Simulation summary

Experimentally, CaGeO3 (P-1) has a volume of 14.31 Å³/atom (diffraction). At the r2SCANh level, wollastonite-type CaGeO3 shows a volume per atom of 14 Å^3/atom.